First-principles data

Ra2SnO4 in I4/mmm; HSE06; net magnetization 0.00 μ_B/atom
ReTa in Pm-3m; PBEsol, Reuss's bound at 300 K; Reuss lower bound on the bulk modulus at T = 300 K from GGA-PBEsol 296 GPa
In9Th7 in Amm2; PBE; ΔEf -0.30 eV/atom
CaThN2 in I41/amd; HSE06; ΔEf -1.47 eV/atom
BaNNbO2 in Pmc21; r2SCAN, of the electrons alone; double refraction 0.160; refractive index 2.446
AlBaGeH in P3m1, temperature: 300; self-consistent phonons (a learned potential corrected by r2SCAN, on DFT's structure as the potential relaxed it when warm); SCPH lowest static phonon frequency of the superlattice at 300 K with an interatomic potential corrected to the r2SCAN level 41 1/cm; lowest static phonon frequency among unit-cell-doubling modes at 300 K from SCPH using an r²SCAN-corrected interatomic potential 68 1/cm; static-limit frequency of the softest q = 0 optical phonon at 300 K from SCPH with a machine-learned force field corrected to r²SCAN 105 1/cm; static frequency of the lowest zone-center optical phonon, if polar, at 300 K (SCPH, r2SCAN-corrected potential) 105 1/cm; anharmonicity measure σ at 300 K from SCPH with an r2SCAN-corrected potential 0.31; equilibrium volume at 300 K (SCPH, r2SCAN-corrected MLIP) 21.88 Å³ per atom [observed: volume = 21.32 Å³/atom (300 K, diffraction)]
KBaScF6 in P3; r2SCAN, of the electrons alone, at long wavelengths; refractive index 1.530; double refraction 0.025
AlCuO4Sc in Cm; r2SCAN; net magnetization 0.14 μ_B/atom
InO6TaTi in Pc; HSE06; net magnetization 0.00 μ_B/atom
Ba3GeO12SrTi3 in P21; r2SCAN; ΔEf -3.16 eV/atom
Co2FeSi in Fm-3m; r2SCAN, quasi-harmonic to first order; direction-averaged linear expansion coefficient αL(300 K) computed with the r2SCAN functional 8.1 10⁻⁶/K; mean αL (r²SCAN, 300–1000 K) 8.8 10⁻⁶/K; mode-averaged Grüneisen parameter at 300 K calculated with the r²SCAN functional 1.61; (∂P/∂T)_V at 300 K (r2SCAN) 5.37 MPa/K
NSnZr2 in P63/mmc; r2SCAN+rVV10; ΔEf -1.28 eV/atom
LiMgRhZn in F-43m; PBEsol; average volume per atom 14.2 Å³ per atom
S2SnSr in Fd-3m; r2SCAN; calculated energy gap 2.00 eV
SiBr2 (silicon dibromide) in Cmcm; r2SCAN+rVV10; density 3.17 g cm⁻³; crystal binding energy relative to isolated atoms 3.28 eV/atom
Sb4SeTe2 in R-3m; LDA; ΔEf -0.12 eV/atom